DFT results

Q: What does DFT (PBEsol) give for Bi substituting for Ti in ilmenite NiTiO3 [R-3] (1 in 8) (remark: not the ground state)?
A: The substitution energy is 7.31 eV.

Q: What does DFT-LDA give for Cs₂K₂ZnSb₂ [R3̄m]?
A: The energy of formation is -0.46 eV/atom.

Task: estimate the r2SCAN+SOC result for the SrZrPt₂(110) surface [P4/mmm] (film 12.0 angstroms in thickness).
Answer: work function 2.96 eV

Q: What does DFT-LDA give for hexagonal Pd2Ge [P-62m]?
A: The density of states within about 0.4 eV of the Fermi level is 0.233 states/eV per atom.

Q: What does r2SCAN+SOC give for the (110) surface of NbMnFeAl [F-43m] (4.2 Å film)?
A: The work function is 4.36 eV.

Task: estimate the HSE06 hybrid DFT result for the (100) surface of ScZrSi [P4/nmm] (16.0 Å film).
Answer: density of states within about 0.2 eV of the Fermi level 0.564 states/eV per atom

Q: What does MS1 give for the Pt₂B(010) surface [Fddd] (film 6.4 angstroms in thickness)?
A: The theoretical band gap is 0.00 eV.

Q: What does DFT (PBEsol) give for Ti6CoGa2 [P-62m]?
A: The elastic constant C33 is 205.9 GPa, the elastic constant C44 is 68.82 GPa and the Poisson's ratio (Hill average) is 0.291.

Task: estimate the HSE06 hybrid DFT result for a neutral yttrium vacancy (V(Y)) in CaYAgAl [F4̄3m] (32 atoms per supercell).
Answer: density of states within about 0.4 eV of the Fermi level 0.479 states/eV per atom

Task: estimate the rMGGAC result for Ga₂Te₅ [I4/m].
Answer: theoretical smallest direct gap 2.105 eV
In the lab, Ga2Te5 (I4/m) shows a smallest direct gap of 1.36 eV (film, optical absorption corrected for scattering).

Q: What does MS0 give for a neutral native silver interstitial (Agᵢ) in CaLa₂Ag₆ [P6/mmm] (pure-element reservoirs, 27-atom supercell) (remark: doubtful: it includes the strain energy of another functional's geometry)?
A: The defect formation energy is 0.25 eV.

Q: What does HSE06 hybrid DFT give for the ScTaCo₂Bi₂(100) surface [Pmn2₁] (film 4.3 angstroms in thickness)?
A: The theoretical band gap is 0.77 eV.

Task: estimate the DFT (PBEsol) result for Pt₂Fe₂NiSi₂ [Cm].
Answer: net moment 0.64 μB/atom

Q: What does SevenNet-0 (machine-learned potential) give for Co₈MnAl₃Ga₄ [Pm3̄m]?
A: The volume is 11.8 Å³/atom.

Q: What does DFT (PBEsol) give for the Pt₆Cu₅Al(010) surface [Cmmm] (film 17.6 angstroms in thickness)?
A: The theoretical band gap is 0.00 eV.

Task: estimate the SOGGA result for ZrNi2Si2 [I4/mmm].
Answer: density of states within about 0.4 eV of the Fermi level 0.608 states/eV per atom

Task: estimate the vdW-DF2 result for a neutral Cd-on-Hg antisite (site 3 of 3) in Cd4Hg3Te7 [P1] (28-atom cell, from the pure elements).
Answer: defect formation energy -0.99 eV

Task: estimate the r2SCAN meta-GGA result for the (10-10) surface of Y3PtZn2 [P-3m1] (8.5 Å film).
Answer: theoretical band gap 0.00 eV

Q: What does r2SCAN meta-GGA give for LiZrSe2 [P-3m1]?
A: The lattice constant a is 3.743 Å, the lattice constant c is 6.667 Å, the density is 5.256 g/cm³, the mean distance to the nearest neighbour is 2.728 Å and the shortest distance between two atoms is 2.727 Å.

Q: What does TASK give for the CsK₂Br₃(010) surface [Immm] (film 10.3 angstroms in thickness)?
A: The ionization energy is 6.11 eV.

Q: What does r2SCAN+rVV10 give for a manganese dopant on a hafnium site (Mn(Hf)) in HfTiP [P31m] (sublattice concentration 1/9)?
A: The density of states within about 0.4 eV of the Fermi level is 0.672 states/eV per atom, the spin polarisation near the Fermi level is 3.39 %, the net spin moment of the cell is 4.539 μB and the largest spin moment on one atom is 3.873 μB.

Q: What does sX-LDA give for the In₂BP₃(100) surface [I4̄m2] (film 3.7 angstroms in thickness)?
A: The electron affinity is 4.13 eV.

Task: estimate the vdW-DF result for Ca2Au3Ag [Fmmm] (remark: doubtful: it includes the strain energy of another functional's geometry).
Answer: energy of formation -0.66 eV/atom

Q: What does DFT (PBEsol) give for Sr3Pd7In2 [C2/m]?
A: The density of states within about 0.4 eV of the Fermi level is 0.430 states/eV per atom.

Q: What does HSE06 hybrid DFT give for the (010) surface of In3Al2As4Sb [Imm2] (8.5 Å film)?
A: The electron affinity is 3.81 eV.

Task: estimate the PET-OMat-S (machine-learned potential) result for a neutral In vacancy (site 1 of 2) in CdIn2GeO6 [R3] (40-atom cell, from the pure elements).
Answer: defect formation energy 7.64 eV

Task: estimate the HSE12 result for the Cd₂ZnS₃(101̄0) surface [P6₃mc] (film 6.9 angstroms in thickness).
Answer: theoretical smallest direct gap 3.065 eV

Task: estimate the DFT (PBEsol) result for the (001) surface of KCuS [Pnma] (12.4 Å film).
Answer: theoretical band gap 1.19 eV

Task: estimate the r2SCAN+D3(BJ) result for Ag₂RhI₆ [R3̄].
Answer: density of states within about 0.4 eV of the Fermi level 0.769 states/eV per atom

Q: What does HSE06 hybrid DFT give for the Ti₄CuZn(110) surface [P4/mmm] (film 10.3 angstroms in thickness)?
A: The density of states within about 0.2 eV of the Fermi level is 0.691 states/eV per atom.

Q: What does HSE06 hybrid DFT give for the BaLaFeO₄(100) surface [I4mm] (film 5.6 angstroms in thickness) (remark: doubtful: it includes the strain energy of another functional's geometry)?
A: The surface energy is 0.89 J/m2.

Q: What does rSCAN give for P substituting for S in Sn3S2Se4 [P-3m1] (25% P)?
A: The theoretical gap between filled and empty levels is 0.000 eV.